tohdite (HAl5O8): theory against experiment

### Lattice constant a
| source | value | notes |
|---|---|---|
| r2SCAN | 5.577 Å | calculated |
| lab | 5.575 Å | tohdite, powder |
| lab | 5.576 Å | 299 K, neutron powder diffraction |

### Density
| source | value | notes |
|---|---|---|
| r2SCAN | 3.71 g/cm³ | calculated |
| HSE06 | 3.72 g/cm³ | calculated |
| lab | 3720 kg/m³, or 3.72 g/cm³ | tohdite, 298 K |

### Lattice constant c
| source | value | notes |
|---|---|---|
| r2SCAN | 8.762 Å | calculated |
| lab | 8.772 Å | 299 K, neutron powder diffraction |
| lab | 8.761 Å | tohdite, powder |